Sm-211 (CuSm₂BaO₅) by LDA => high-frequency relative permittivity 9.07
SmNbO4 in C2/c by PBEsol => high-frequency relative permittivity 4.91
NaCl-type KI by HSEsol => high-frequency relative permittivity 2.77 [lab value: electronic permittivity 2.7 (table mostly at 300 K)]
NaBa4Sb3O12 in Im-3m by PBE0 => high-frequency relative permittivity 3.78
perovskite ScGdO₃ by revPBE => high-frequency relative permittivity 4.95
V₂CaO₆ in C2/m, no. 12 by r2SCANh => high-frequency relative permittivity 3.54
orthorhombic SnS in Pnma, no. 62 by HSE06 => high-frequency relative permittivity 11.1 [lab value: electronic permittivity 14 (single crystal, along c, 300 K, oscillator fit to polarised far-infrared reflectivity)]
LiAlPO₅H in P1̄, no. 2 by revPBE => high-frequency relative permittivity 2.72
tetragonal TbPO₄ by HSEsol => high-frequency relative permittivity 3.07
cubic CoKF₃ by PBEsol+U (remark: on the crystal relaxed again in that, with a U of 3.32 eV on Co) => high-frequency relative permittivity 2.56 [lab value: electronic permittivity 2.18 (infrared reflectivity fit)]
cochromite (Cr₂CoO₄), on the r2SCAN+U structure by r2SCAN+U with independent particles and HSE06's gap => high-frequency relative permittivity 4.57
chalcopyrite-type ZnGeP₂, on the r2SCAN structure by r2SCAN with independent particles and r2SCAN's gap => high-frequency relative permittivity 10.8 [lab value: electronic permittivity 10.07 (chalcopyrite)]
Ba2CoWO6 in Fm-3m by RPBE => high-frequency relative permittivity 6.61
FeBr₂ in P3̄m1, no. 164, on the r2SCAN+U+rVV10 structure by r2SCAN+U+rVV10 with independent particles and HSE06's gap => high-frequency relative permittivity 4.14
chalcopyrite SnZnAs₂, on the r2SCAN+rVV10 structure by r2SCAN with spin-orbit coupling (remark: by independent particles and with the shift to HSE06's gap) => high-frequency relative permittivity 12.6 [lab value: electronic permittivity 13 (in the basal plane)]
BaLiF₃ in Pm3̄m, no. 221 by r2SCAN0 => high-frequency relative permittivity 2.39